Calculated properties

| Crystal | Space group | experiment | Method | Remark | Result |
|---|---|---|---|---|---|
| HoHO | F-43m, #216 | - | HSE06 | 4f levels left out | computed direct gap Eg^dir 5.55 eV |
| cubic CdF2 | - | smallest direct gap 8.7 eV, density 6.33 g/cm³ (298 K) | r2SCAN0 | - | computed direct gap Eg^dir 7.06 eV; crystallographic density Dx 6.49 g/cc; energy relative to competing phases -903 meV per atom |
| TlAsO3 | R-3, #148 | - | HSE06 | - | computed direct gap Eg^dir 3.82 eV |
| Th(SO4)2 | I-4m2, #119 | - | HSE06 | - | computed direct gap Eg^dir 7.16 eV |
| CsSrSb | P4/nmm | - | r2SCAN+rVV10 | - | computed direct gap Eg^dir 1.84 eV |
| SnP2S6 | R3 | - | HSE06 | - | computed direct gap Eg^dir 2.23 eV |
| BaZrWO6 | P6322, #182 | - | HSE06 | - | computed direct gap Eg^dir 4.86 eV |
| α-B6O | - | - | HSE06 | - | computed direct gap Eg^dir 2.81 eV |
| CaTcO3 | R-3c, #167 | - | r2SCAN | - | computed direct gap Eg^dir 1.61 eV |
| CaY2O4 | Fd-3m, #227 | - | HSE06 | - | computed direct gap Eg^dir 5.93 eV; crystallographic density Dx 4.25 g/cc; energy relative to competing phases 43 meV per atom |
| FeHfF6 | P-1, #2 | - | r2SCAN+U | - | computed direct gap Eg^dir 3.39 eV |
| LiV2O4 | Imma, #74 | - | r2SCAN+U | - | computed direct gap Eg^dir 0.21 eV |
| LiVO3 | Cmce, #64 | LiVO3 (C2/c): band gap 3.1 eV (powder, 295 K, diffuse reflectance) | HSE06 | - | computed direct gap Eg^dir 4.62 eV |
| CaBi2Al2O7 | R32 | - | HSE06 | - | computed direct gap Eg^dir 4.62 eV |
| BaTiS3 | Cmc21 | BaTiS3 (quasi-1D hexagonal, P63cm): band gap 0.28 eV (optical absorption) | HSE06 | - | computed direct gap Eg^dir 0.56 eV |
| C2O2N2S2 | C2/c, #15 | - | r2SCAN+D4 | - | computed direct gap Eg^dir 1.24 eV |
| CaSc2ON2 | I4/mmm | - | HSE06 | - | computed direct gap Eg^dir 1.64 eV |
| MnCrF4 | I4/mcm | - | r2SCAN | - | computed direct gap Eg^dir 2.18 eV |
| SrAsCl | Pnma, #62 | - | PBE | - | computed direct gap Eg^dir 0.71 eV |
| Bi3GaO6 | R3, #146 | - | HSE06 | - | computed direct gap Eg^dir 3.14 eV |
| CsNbF6 | R-3 | - | PBE0 | - | computed direct gap Eg^dir 8.57 eV; crystallographic density Dx 3.49 g/cc; energy relative to competing phases -42 meV per atom |
| Ba2V3O9·H2O | Cm, #8 | - | r2SCAN+U | - | computed direct gap Eg^dir 2.30 eV |
| K2Ba5Sb4 | P-42m, #111 | - | HSE06 | - | computed direct gap Eg^dir 1.65 eV |
| orthorhombic Ca2Si | Pnma, #62 | band gap 0.9 eV (298 K) | HSE06 | - | computed direct gap Eg^dir 0.71 eV |